Simulation summary

r2SCAN+rVV10 predicts that hexagonal perovskite RbNiCl3 has a modulus of rigidity (Hill average) of 9.08 GPa, an isotropic Young's modulus in the Voigt–Reuss–Hill (VRH) scheme of 24.30 GPa, a single-crystal elastic constant C11 of 45.53 GPa, a single-crystal elastic constant C12 of 14.92 GPa, a single-crystal elastic constant C13 of 9.80 GPa and a single-crystal elastic constant C33 of 66.17 GPa. In experiments on it, the C11 is 37.1 GPa (295 K, Brillouin scattering) and the C33 is 54.2 GPa (at room temperature, by Brillouin scattering).

PET-OMAD-S+D3(BJ) (machine-learned potential) gives orthorhombic SnO in Pmn21 an average volume per atom of 17 A^3/atom. Experimentally, SnO (P4/nmm) has a volume of 18.13 Å³/atom (296 K, diffraction).